With PBE, we obtain for monoclinic Bi₅SbSe₄Te₅ (Cm, No. 8) (remark: doubtful: it includes the strain energy of another functional's geometry) an energy of formation of -0.24 eV/atom.

With PBEsol+D3, we obtain for rhombohedral LaHgTe₂ (R3̄m, No. 166) (remark: doubtful: it includes the strain energy of another functional's geometry) an energy of formation of -0.75 eV/atom.

Calculations on ScTaO4 (P-4m2) with RPBE (remark: doubtful: it includes the strain energy of another functional's geometry) yield an energy of formation of -2.82 eV/atom.

With PBE, we obtain for tetragonal Zr₂HfSiO₈ (I4̄, No. 82) (remark: doubtful: it includes the strain energy of another functional's geometry) an energy of formation of -3.20 eV/atom.

With PBEsol+D3(BJ), we obtain for hexagonal AlGa₂As₃ (P6₃mc, No. 186) an energy of formation of -0.29 eV/atom.

Calculations on orthorhombic Hf₂CSi (Pmc2₁, No. 26) with r2SCAN yield an energy of formation of -0.42 eV/atom.

Calculations on tetragonal InScP₂ (P4/mmm, No. 123) with r2SCAN yield an energy of formation of -0.82 eV/atom.

With MACE-MPA-0 (machine-learned potential), we obtain for tetragonal Ag₂K₃Rb₃O₂ (P4̄m2, No. 115) an energy of formation of -0.60 eV/atom.

Calculations on monoclinic MoNbS₄ (P2/m, No. 10) with PBE (remark: doubtful: it includes the strain energy of another functional's geometry) yield an energy of formation of -0.81 eV/atom.

Calculations on rhombohedral AlScY₂N₄ (R3m, No. 160) (R3m order with 30% unlike pairs) with PBEsol yield an energy of formation of -1.66 eV/atom.

Calculations on orthorhombic RuC₂ (Pmmn, No. 59) with MS2 (remark: doubtful: it includes the strain energy of another functional's geometry) yield an energy of formation of 0.56 eV/atom.

Calculations on alpha-ReCsO₄ with LDA (remark: doubtful: it includes the strain energy of another functional's geometry) yield an energy of formation of -2.16 eV/atom. Measurements on ReCsO4 (Pnma) find a formation enthalpy of -1.859 eV/atom (298 K).

With AM05, we obtain for orthorhombic Mo₂Nb₂Ge₃Si₅ (Amm2, No. 38) an energy of formation of -0.49 eV/atom.

Calculations on Co3Cu4Ga (P3m1) with PBEsol yield an energy of formation of 0.10 eV/atom.

With r2SCAN, we obtain for YSc2N3 (P-3m1) an energy of formation of -2.10 eV/atom.

Calculations on cubic BiNbK₂O₆ (Fm3̄m, No. 225) with PBE yield an energy of formation of -1.79 eV/atom.

Calculations on Sn3Bi2 (Pn-3m) with PET-OMAD-S (machine-learned potential) yield an energy of formation of 0.23 eV/atom.

With PBE, we obtain for trigonal Sc₂Ge₂Te₅ (P3̄m1, No. 164) (remark: doubtful: it includes the strain energy of another functional's geometry) an energy of formation of -0.67 eV/atom.

With LAK, we obtain for monoclinic Nb₃AsP₂ (Cm, No. 8) (Cm order with 42% unlike pairs) (remark: doubtful: it includes the strain energy of another functional's geometry) an energy of formation of -0.90 eV/atom.

Calculations on tetragonal CuSiP₂ (I4̄2d, No. 122) with PBE yield an energy of formation of -0.14 eV/atom.

Calculations on tetragonal GeSi₄C₅ (I4̄, No. 82) with PBEsol yield an energy of formation of -0.14 eV/atom.

Calculations on PbCuHfO4 (I4mm) with PBEsol yield an energy of formation of -1.94 eV/atom.

With r2SCAN, we obtain for FePdNi6 (P4/mmm) an energy of formation of -0.04 eV/atom.

With r2SCAN+rVV10, we obtain for Sc5Y2N7 (C2/m) (remark: doubtful: it includes the strain energy of another functional's geometry) an energy of formation of -2.18 eV/atom.

With MS2, we obtain for monoclinic LuCsC₂O₆ (C2/c, No. 15) an energy of formation of -2.18 eV/atom.

With PBEsol, we obtain for ThNi5 (P6/mmm) an energy of formation of -0.41 eV/atom. When it is measured, the formation enthalpy is -0.361 eV per atom (give or take 0.02, by direct synthesis calorimetry).

Calculations on Ga2AlPAs2 (Pm) with SevenNet-0 (machine-learned potential) yield an energy of formation of -0.43 eV/atom.

With PBE, we obtain for Li4PtPdF12 (R-3m) an energy of formation of -1.92 eV/atom.

Calculations on tetragonal NbS₂ (P4₂/mnm, No. 136) with LDA yield an energy of formation of -1.17 eV/atom. As measured, NbS2 (phase not stated) has a formation enthalpy of -356 kJ/mol (298.15 K).

Calculations on GaB3N2Sb2 (Pmm2) with r2SCAN (remark: doubtful: it includes the strain energy of another functional's geometry) yield an energy of formation of 0.49 eV/atom.

With r2SCAN, we obtain for monoclinic In₄TeSe₂S (Cm, No. 8) an energy of formation of -0.51 eV/atom.

With PET-MAD-S 1.6 (machine-learned potential), we obtain for orthorhombic AlCsH₄ (Cmc2₁, No. 36) an energy of formation of -0.21 eV/atom. Experimentally, AlCsH4 (phase not stated) has a formation enthalpy of -165 kJ/mol (298 K).